Compound, Symmetry, System, experimental value, Functional, Remark, Result
ScAuSnS4, Imma, -, -, r²SCAN, -, compression modulus 79 GPa
TaHfC2, "R-3m, no. 166", "neutral carbon vacancy, periodic cell with 28 atoms", -, GGA-PBEsol, -, DOS within ~0.4 eV of EF 0.256 states/eV per atom
NiPd4Fe4, "I4/mmm, no. 139", -, -, GGA-PBEsol, -, unit-cell parameter a 8.030 Å; c 3.601 Å; volumetric mass density 10.12 g cm⁻³; average nearest-neighbour interatomic distance 2.584 Å; minimum interatomic distance 2.566 Å
MgS, P42/mnm, "P substituting for S, 1 in 16", -, r²SCAN, -, computed largest spacing between adjacent energy levels near the Fermi level 2.350 eV; computed energy of the lowest unoccupied state relative to the highest occupied state 1.125 eV
Al2Ga3B3P8, "P222, no. 16", "germanium incorporated on the gallium sublattice (site 2 of 2), substitution level 1/6", -, DFT-LDA, doubtful: it includes the strain energy of another functional's geometry, ΔE_sub 1.16 eV
TiSnS4, P-3m1, "neutral S vacancy (site 4 of 4), 36-atom cell", -, r2SCAN+D3(BJ), -, mean outward NN displacement Δr around the defect 0.353 Å; maximum host-atom displacement 0.375 Å
BiSn3In, "P2_1/m, no. 11", -, -, r²SCAN, doubtful: it includes the strain energy of another functional's geometry, heat of formation 0.19 eV per atom
Cd2Sr3P4(010) surface, "C2/m, no. 12", thickness t = 6.4 Å, -, HSEsol, doubtful: the gap is so narrow that the bands may be crossed or inverted, computed E_gap 0.10 eV
In2ZnGeO6, "R3, no. 146", "cadmium incorporated on the indium sublattice (site 1 of 2), substitution level 1/8", -, HSE, "doubtful: the run may have ended in a false, metastable or unconverged electronic or spin state", computed largest spacing between adjacent energy levels near the Fermi level 2.618 eV; computed energy of the lowest unoccupied state relative to the highest occupied state 0.000 eV; maximum local spin moment 0.141 Bohr magnetons
SnCoMn2, "F-43m, no. 216", -, "saturation moment per atom = 0.745 μB (polycrystal, 5 K, SQUID)", GGA-PBEsol, doubtful: a reported test of magnetic order or of stability may not show what is said of it, magnetization M 0.75 Bohr magnetons per atom
Ni4PdCo(11-20) surface, "P3m1, no. 156", thickness t = 5.1 Å, -, HSE, "doubtful: the run may have ended in a false, metastable or unconverged electronic or spin state", E_vac − EF 4.26 eV
FeAsTe, "P2_1/c, no. 14", -, -, mBEEF, doubtful: it includes the strain energy of another functional's geometry, heat of formation -0.27 eV per atom
Ta2MgSe2S2, "Pnnm, no. 58", -, -, GGA-PBEsol, -, polycrystalline shear modulus in the Voigt-Reuss-Hill approximation 53.27 GPa; modulus of elasticity (Hill average) 132.3 GPa; maximum phonon frequency at Γ (simulation cell) 422.3 cm-1; mixing energy relative to MgTa2S4 and MgTa2Se4 in the Pnnm structure 7.105 meV/atom; ν_VRH 0.242; polycrystalline longitudinal elastic wave velocity vl 4.530 km/s
Ni5Ta, "P2/m, no. 10", -, -, HSE, -, DOS within ~0.4 eV of EF 0.464 states/eV per atom
cubic perovskite barium zirconate, -, "silicon incorporated on the oxygen sublattice, doped with 8.33% silicon", "undoped BaZrO3 (cubic perovskite, Pm-3m): band gap = 4.74 eV (UV-visible transmittance)", GW (G0W0 from r2SCAN), doubtful, computed largest spacing between adjacent energy levels near the Fermi level 1.605 eV
Ag3IrY4, "P4/mmm, no. 123", -, -, r2SCAN-L, doubtful: it includes the strain energy of another functional's geometry, heat of formation -0.45 eV per atom